Calculated properties

DFT (PBE) predicts that ScGaAl2N4 (Pm, #6) has a static dielectric constant of 10.7. PET-OMat-S (machine-learned potential) predicts that MgZn3O4 (Cc) (-1% biaxial strain in the (001) plane) has a strain energy of 1.455 meV per atom and a direction-averaged in-plane stress σ_ip (positive for tension) of -1.831 GPa. DFT (PBEsol) predicts that NiO (R-3m) (+3% biaxial strain in the (11-20) plane, other dimensions held) has a total magnetic moment per atom of 0.00 μB/atom. DFT (PBEsol) predicts that anatase TiO2 (initial symmetry C2/c) (remark: without LO-TO splitting) has a highest optical phonon frequency at Γ of 621 cm-1. Measurements on it find a highest zone-centre phonon of 639 cm⁻¹ (anatase, powder, Raman). DFT (PBE) gives LiBiTi2O6 (P4/mmm, #123) (remark: doubtful) an average electron effective mass of 0.70 m_e. PET-OMat-S (machine-learned potential) gives FeB-type TiSi (Pnma, #62) (-0.5% axial strain in the [010] direction) (remark: without LO-TO splitting) a highest optical phonon frequency at Γ of 444 cm-1. r2SCAN+rVV10 gives Sc2InGaO6 (R3) (+1% biaxial strain in the (0001) plane) a calculated smallest direct gap of 3.802 eV. EAM (force field) predicts that CuPt7 (Fm-3m, #225) (-1% axial strain in the [110] direction) has a strain energy of 1.024 meV per atom and a uniaxial stress (tension positive) of -2.287 GPa. DFT (LDA) predicts that Li2PdH4 (I4/mmm, #139) (remark: without LO-TO splitting) has a highest optical phonon frequency at Γ of 1928 cm-1. DFT (r2SCAN) gives Ca2RuO4 (Cmce, #64) (+2% biaxial strain in (001), no Poisson relaxation) an average nearest-neighbor distance ⟨d_NN⟩ of 2.104 Å, a shortest center-to-vertex distance in the O coordination polyhedron of 1.952 Å and a distance from oxygen to the furthest atom in its first coordination sphere of 2.343 Å. PBE+D3(BJ) predicts that In3GaSe3S (P3m1) (-0.5% biaxial strain in the (0001) plane) has a strain along the (0001) plane normal of 0.296 %. DFT (r2SCAN) gives Ga3AlAs2Bi2 (Cm) an average volume per atom of 27.1 Å³ per atom. PET-OMat-S (machine-learned potential) predicts that Mg5Se4Te (I-4m2, #119) has a heat of formation of -1.17 eV atom⁻¹. DFT (PBEsol) gives GeSi4 (R3m, #160) an average electron effective mass of 0.26 m_e. DFT (PBEsol) predicts that Mg2SnGeO6 (Cm, #8) (-0.8% (100) biaxial strain) has a calculated band-gap energy of 0.41 eV. DFT (PBEsol) predicts that MgZn2O3 (Cc, #9) (uniaxially strained by -4.5% along [001], zero transverse strain) has an average electron effective mass of 0.25 m_e. DFT (r2SCAN) gives SnPbS2 (R-3m, #166) (remark: doubtful: it includes the strain energy of another functional's geometry) an energy relative to the ordered P4/mmm structure of -0.067 meV per atom. DFT (LDA) gives InBSb2 (R3m, #160) a lowest ω_opt(Γ) (< 0 if imaginary) of 40.93 cm-1. MACE-MPA-0 (machine-learned potential) gives SrSc2NbO6 (Pmc21) a lowest ω_opt(Γ) (< 0 if imaginary) of 104.0 cm-1. DFT (r2SCAN) gives CuPt-type InGaP2 (remark: without LO-TO splitting) a highest optical phonon frequency at Γ of 358 cm-1. As measured, InGaP2 (alloy, F-43m) has a highest zone-centre phonon of 372 cm⁻¹ (infrared transmission). rev-vdW-DF2 gives a free-standing 2D crystal of PtSSe (in-plane ε_xx = ε_yy = -0.8%) (remark: doubtful) a valence band maximum below the vacuum level of 5.70 eV. RPBE predicts that a sheet of Pt4Tl2Bi3Br3 has a calculated smallest direct gap of 1.336 eV. DFT (PBE) gives β-PbO2 (P42/mnm) (-3% uniaxial strain along [001]) (remark: doubtful) a lowest ω_opt(Γ) (< 0 if imaginary) of -27.29 cm-1. PET-OMAD-S+D3(BJ) (machine-learned potential) gives Al3Se2S (Cm) a Voigt–Reuss–Hill shear modulus of 21.71 GPa and an isotropic Young's modulus in the Voigt–Reuss–Hill (VRH) scheme of 54.66 GPa. SevenNet-0 (machine-learned potential) predicts that MgMnSe2 (I41/amd, #141) has a lowest ω_opt(Γ) (< 0 if imaginary) of 55.13 cm-1. DFT (PBE) predicts that CdPbTe2 (P3m1) has a hole effective mass m_h* harmonically averaged over directions of 0.805 m_e. DFT (PBE) predicts that Al2AsP (P-4m2) (-1.5% uniaxial strain along [110]) has a strain energy of 1.236 meV per atom and a uniaxial stress (tension positive) of -1.145 GPa. PET-OMat-S (machine-learned potential) gives MgHgZn2S4 (P3m1, #156) (+1.2% (0001) biaxial strain) a strain energy of 2.197 meV per atom and a direction-averaged in-plane stress σ_ip (positive for tension) of 1.256 GPa. DFT (LDA) predicts that Hf3ZrO8 (C2/m, #12) (-3% (001) biaxial strain) has an a of 9.290 Å, a length of lattice vector b of 6.191 Å, a unit-cell parameter c of 4.972 Å, a density of 8.765 g/cm3, an average nearest-neighbor distance ⟨d_NN⟩ of 2.047 Å and a shortest center-to-vertex distance in the O coordination polyhedron of 2.045 Å. rigid-ion Morse (force field) predicts that MgSiO3 (Pbcn) (-2.4% biaxial strain in the (001) plane) has an average volume per atom of 10.6 Å³ per atom. Experiment gives unstrained MgSiO3 (Pbcn) a volume of 11.19 Å³/atom (diffraction). PBE+D3(BJ) predicts that Ta2W2S5Se3 (Pm, #6) has an average volume per atom of 19.0 Å³ per atom. DFT (PBE) predicts that K4OI2 (I4/mmm, #139) (+2% biaxial strain in (100), no Poisson relaxation) (remark: doubtful: the differences between the cells may be largely numerical noise or rounding) has a hole effective mass m_h* harmonically averaged over directions of 1.756 m_e.